{"compound": "TiAl3-type TaPt₃", "method": "LDA", "volume [Å³/atom]": 15, "experiment": "TaPt3 (Pmmn): volume 15.39 Å³/atom (diffraction)"}
{"compound": "CdZnHg₂STe₃", "space_group": "Amm2, No. 38", "method": "rev-vdW-DF2", "volume [Å³/atom]": 32}
{"compound": "AlBN₂", "space_group": "R3m, No. 160", "method": "PBEsol", "volume [Å³/atom]": 8}
{"compound": "Ag₂AuIn", "space_group": "F-43m, No. 216", "method": "r²SCAN", "volume [Å³/atom]": 18}
{"compound": "RhPt2Al2", "space_group": "P-3m1", "method": "PBEsol", "volume [Å³/atom]": 15}
{"compound": "Ta₂V₂C₃", "space_group": "R3m, No. 160", "method": "PET-MAD-S 1.6 (machine-learned potential)", "volume [Å³/atom]": 11}
{"compound": "Cd₂Hg₂SeS₂Te", "space_group": "Pm, No. 6", "method": "Hartree-Fock", "volume [Å³/atom]": 31}
{"compound": "Au₂Ag₈InSb", "space_group": "C2/m, No. 12", "system": "at a pressure of 5 GPa", "method": "HSE12", "volume [Å³/atom]": 18}
{"compound": "Ba2ZnP2", "space_group": "Ibam", "method": "WC", "volume [Å³/atom]": 28}
{"compound": "CsCl-type TiRu", "method": "optB86b-vdW", "volume [Å³/atom]": 14, "experiment": "volume 14.47 Å³/atom (diffraction)"}
{"compound": "Cu₂SnCl₆", "space_group": "R3, No. 146", "method": "rVV10", "volume [Å³/atom]": 24}
{"compound": "KPt₂Se₃", "space_group": "R-3m, No. 166", "method": "LDA", "volume [Å³/atom]": 24}
{"compound": "SrThCl₆", "space_group": "R-3, No. 148", "method": "r²SCAN", "volume [Å³/atom]": 33}
{"compound": "Fr₂TlInCl₆", "space_group": "Fm-3m, No. 225", "method": "PBEsol", "volume [Å³/atom]": 33}
{"compound": "La₂PdZnAs₂O₂", "space_group": "P-4m2, No. 115", "system": "uniaxial [100] strain of +1.6%", "method": "PBEsol", "volume [Å³/atom]": 18}
{"compound": "ZnO", "space_group": "P3m1", "method": "r²SCAN", "volume [Å³/atom]": 12, "experiment": "ZnO (P63mc): volume 11.90 Å³/atom (293 K, diffraction)"}